DFT results

1. ordered Mg0.5Zn0.5O (space group R3m, No. 160), +3.6% biaxial strain in the (10-10) plane: LDA calculated minimum vertical band gap 1.420 eV [observed: Mg0.5Zn0.5O (alloy, P63mc): band gap = 4.5 eV (film)]
2. HfO6PbSc2 (space group R3, No. 146): HISS calculated minimum vertical band gap 4.791 eV
3. ordered Cd0.5Hg0.25Zn0.25S (space group P-4m2, No. 115), on the lattice of Cd2HgZnSe4: DD-r2SCANH calculated minimum vertical band gap 1.689 eV
4. ordered K0.75Rb0.25Br (space group Cmmm, No. 65), on the lattice of K3RbCl4: PBEsol calculated minimum vertical band gap 4.659 eV
5. ordered BeCd0.5Zn0.5S2 (space group P3m1, No. 156): DD-r2SCANH+SOC calculated minimum vertical band gap 3.578 eV
6. chalcopyrite AgInS2, +2% uniaxial strain along [100], other dimensions held: HISS calculated minimum vertical band gap 2.074 eV, E(ε) − E(0) 2.258 meV atom⁻¹, stress along the uniaxial loading direction (positive for tension) 1.446 GPa [observed: unstrained AgInS2 (chalcopyrite, I-42d): band gap = 1.9 eV (298 K, low-temperature form)]
7. S3Sc2 (space group Immm, No. 71): revPBE0 calculated minimum vertical band gap 3.468 eV [observed: S3Sc2 (Fddd): band gap = 2.78 eV]
8. CuSbSe2 (space group Pnma, No. 62), on the lattice of CuSbS2: HSE06 calculated minimum vertical band gap 1.684 eV
9. Br6CaCsSb (space group P312, No. 149): DSH calculated minimum vertical band gap 5.253 eV
10. O6PbSnSr2 (space group P21/c, No. 14), at 12 GPa: HSE06 calculated minimum vertical band gap 2.953 eV
11. Y2O2Se (space group P-3m1): r2SCAN calculated minimum vertical band gap 2.906 eV
12. AgSbO2 (space group Pnma): r2SCAN calculated minimum vertical band gap 1.521 eV
13. Cd5HgS6 (space group P31m, No. 157), on the lattice of Cd5HgSe6: HSE06 calculated minimum vertical band gap 1.555 eV
14. ordered Cd0.6Hg0.4S (space group R3m, No. 160), -3% uniaxial strain along [0001]: HSE06 calculated minimum vertical band gap 1.147 eV, E(ε) − E(0) 5.070 meV atom⁻¹, stress along the uniaxial loading direction (positive for tension) -2.057 GPa
15. Ca3SSe2 (space group P-3m1): HSE06 calculated minimum vertical band gap 4.003 eV
16. AlNbO6Sr2 (space group I4/m, No. 87): AM05 calculated minimum vertical band gap 3.100 eV
17. AlAs2B (space group P-4m2, No. 115), -1% biaxial strain in the (001) plane: HSE06 calculated minimum vertical band gap 1.481 eV
18. ordered In0.2Al0.8P (space group R3m, No. 160), -0.5% biaxial strain in the (0001) plane: HSE06 calculated minimum vertical band gap 2.886 eV
19. GeSi3 (space group Pmma), +1% uniaxial strain along [100]: CAM-B3LYP calculated minimum vertical band gap 3.722 eV
20. Se2Te5Zn7 (space group R3m, No. 160): HSE06 calculated minimum vertical band gap 1.495 eV, directionally averaged hole effective mass (harmonic mean) 0.296 mₑ
21. Ba2FO3Sc (space group P4/nmm, No. 129), -2.4% uniaxial strain along [001]: HSE06 calculated minimum vertical band gap 5.346 eV, E(ε) − E(0) 3.151 meV atom⁻¹, stress along the uniaxial loading direction (positive for tension) -2.585 GPa
22. Mg5S2Te4Zn (space group P3m1, No. 156): M11 calculated minimum vertical band gap 6.904 eV
23. Al2Te4Zn (space group P-42m, No. 111): DD-RSH-CAM calculated minimum vertical band gap 2.334 eV
24. LiGeP (space group P3m1): LDA calculated minimum vertical band gap 1.607 eV
25. BaN2Sn (space group P4/nmm, No. 129): HSE06 calculated minimum vertical band gap 1.119 eV
26. BaF2 (space group P-62m, No. 189): PBEsol calculated minimum vertical band gap 6.355 eV [observed: BaF2 (fluorite, Fm-3m): smallest direct gap = 11.0 eV (single crystal, Γ15-Γ1 interband transition, above exciton peak, reflection spectra)]
27. Bi2Ca2SSr2 (space group I4/mmm, No. 139): r2SCAN calculated minimum vertical band gap 1.235 eV
28. Ag8SF6 (space group R-3): r2SCAN calculated minimum vertical band gap 0.516 eV
29. Cl6Mo (space group P-31m, No. 162): optB86b-vdW calculated minimum vertical band gap 0.925 eV
30. ordered Mg0.5Cd0.5Te (space group R3m, No. 160): HSE06 calculated minimum vertical band gap 2.158 eV
31. SSeW (space group R3m, No. 160): HSE06+D3(BJ) calculated minimum vertical band gap 2.208 eV [observed: SSeW (alloy, P63/mmc): optical gap = 1.77 eV (1 layer, micro-photoluminescence peak)]
32. O2Sn (space group C2/m, No. 12): HSE06 calculated minimum vertical band gap 2.914 eV [observed: O2Sn (P42/mnm): band gap = 3.6 eV (300 K, optical)]